First-principles data

Sr2MnO3Cl (space group P4/nmm); r2SCAN; lattice parameter along the a axis 3.873 Å; c lattice constant 14.65 Å; D_calc 4.740 g/cm³; average distance from each atom to its closest neighbor 2.260 Å; minimum distance between any two atoms 1.957 Å [experimental value: a = 3.842, c = 14.737 Å (diffraction)]
Ir₄Rh intermetallic (space group I4/m); r2SCAN; lattice parameter along the a axis 6.063 Å; c lattice constant 3.834 Å; D_calc 20.54 g/cm³; average distance from each atom to its closest neighbor 2.706 Å; minimum distance between any two atoms 2.704 Å
rubidium zinc phosphide (RbZn₄P₃) (space group R3̄m), S on the P site (4-fold site), site fraction 1/12; r2SCAN; lattice parameter along the a axis 4.061 Å; c lattice constant 34.64 Å; avg. dopant–NN distance (4 neighbors) 2.488 Å; volumetric strain based on volume per atom 0.034 %
Zr₈C₄O₃ (space group C2/m), B on the C site (site 3 of 3), site fraction 1/8; r2SCAN; lattice parameter along the a axis 9.304 Å; b 9.355 Å; c lattice constant 6.583 Å; avg. dopant–NN distance (6 neighbors) 2.355 Å; volumetric strain based on volume per atom 0.797 %
neptunium selenide (Np₂Se₅) (space group P4₂/nmc); PBEsol; lattice parameter along the a axis 5.384 Å; c lattice constant 10.38 Å [experimental value: a = 5.449, c = 10.643 Å (100 K, diffraction)]
ZrAg₅ intermetallic (space group C2/m), Li on the Ag site (next to 12 Ag), site fraction 1/30; r2SCAN; lattice parameter along the a axis 9.774 Å; b 2.932 Å; c lattice constant 8.319 Å; avg. dopant–NN distance (12 neighbors) 2.902 Å; volumetric strain based on volume per atom -0.379 %
Sr2Ag3In6 (space group P-62m); r2SCAN; lattice parameter along the a axis 8.510 Å; c lattice constant 4.621 Å; D_calc 6.806 g/cm³; average distance from each atom to its closest neighbor 2.890 Å; minimum distance between any two atoms 2.741 Å
Si₂CGe (space group Pmc2₁); r2SCAN; lattice parameter along the a axis 3.454 Å; b 6.090 Å; c lattice constant 11.43 Å
LaCuZnGa₂ intermetallic (space group I4̄m2), Li on the Cu site, site fraction 1/5; r2SCAN; lattice parameter along the a axis 4.312 Å; c lattice constant 10.29 Å; avg. dopant–NN distance (4 neighbors) 2.621 Å; volumetric strain based on volume per atom 1.101 %
PtBr₂I₂ (space group Cmmm), Te on the I site, site fraction 1/10; HSE06+D3; lattice parameter along the a axis 8.338 Å; b 9.219 Å; c lattice constant 3.962 Å; avg. dopant–NN distance (2 neighbors) 2.617 Å; volumetric strain based on volume per atom 0.209 %
MgZrGa₆ intermetallic (space group P4/mmm), Hg on the Ga site (site 2 of 2), site fraction 1/24; r2SCAN; lattice parameter along the a axis 5.870 Å; c lattice constant 4.040 Å; avg. dopant–NN distance (12 neighbors) 2.955 Å; volumetric strain based on volume per atom 1.056 %
In7P3As4 (space group R3), Te substituting for As (site 2 of 2), 1 in 8; r2SCAN; lattice parameter along the a axis 11.40 Å; c lattice constant 10.51 Å; avg. dopant–NN distance (4 neighbors) 2.895 Å; volumetric strain based on volume per atom 3.075 %
AuIn (space group P21/m); r2SCAN; lattice parameter along the a axis 3.696 Å; b 4.254 Å; c lattice constant 5.666 Å
Ba₄NaB₃N₆ (space group Im3̄m), P on the N site, site fraction 1/12; r2SCAN; lattice parameter along the a axis 8.045 Å; ⟨d_NN⟩ at the dopant site 1.754 Å; volumetric strain based on volume per atom 5.101 %
scandium titanium bismuth antimonide (Sc₂Ti₂BiSb) (space group I4mm), Pb on the Sb site, site fraction 1/5; r2SCAN; lattice parameter along the a axis 4.086 Å; c lattice constant 15.56 Å; avg. dopant–NN distance (9 neighbors) 2.951 Å; volumetric strain based on volume per atom 0.607 %
hafnium tungsten titanium silicide (HfW₂TiSi₄) (space group Pm); r2SCAN; lattice parameter along the a axis 4.878 Å; b 4.016 Å; c lattice constant 6.132 Å